crystal  symmetry  case  theory  remark  result  experimental value
Co3NiAl2  Cm  -  MACE-MPA-0 (machine-learned potential)  -  shear modulus (Hill average) 55.94 GPa; Young's modulus (Hill average) 150.5 GPa; Poisson's ratio (Hill average) 0.345; longitudinal speed of sound in a polycrystal 5.867 km/s; transverse speed of sound in a polycrystal 2.855 km/s; elastic Debye temperature 421.0 K  -
Li₂SrGeS₃Se  Cm, No. 8  -  DFT (LDA)  doubtful: it includes the strain energy of another functional's geometry  energy of formation -1.3 eV/atom  -
Ta₄CrW₃N₄  I4mm, No. 107  ε_biax = +3% in the (001) plane  DFT-PBEsol  -  density of states within about 0.4 eV of the Fermi level 0.347 states/eV per atom; energy relative to the unstrained cell 44.27 meV/atom; mean in-plane stress, positive in tension 18.83 GPa  -
CsMnVF6  P312  -  MACE-MPA-0 (machine-learned potential)  without LO-TO splitting  top optical phonon 484 cm-1  -
MgZrPd₂  P6₃/mmc, No. 194  -  DFT-r2SCAN  -  density 7.629 g/cm³; mean distance to the nearest neighbour 2.707 Å; lattice constant a 4.391 Å; lattice constant c 8.560 Å; shortest distance from Pd to another atom 2.648 Å  -
Cu₂NiSn  P4/mmm, No. 123  -  DFT-PBEsol  -  energy of formation -0.1 eV/atom  Cu2NiSn (alloy, Fm-3m): formation enthalpy -0.1461 eV/atom (298 K, tin solution drop calorimetry)
Cr2VNb2N5  P-1  P-1 order  MACE-MPA-0 (machine-learned potential)  -  transverse speed of sound in a polycrystal 3.505 km/s; elastic Debye temperature 551.3 K  -
Gd₄BiSbC₄  P4/mmm, No. 123  -  BEEF-vdW  doubtful: it includes the strain energy of another functional's geometry  energy of formation 0.3 eV/atom  -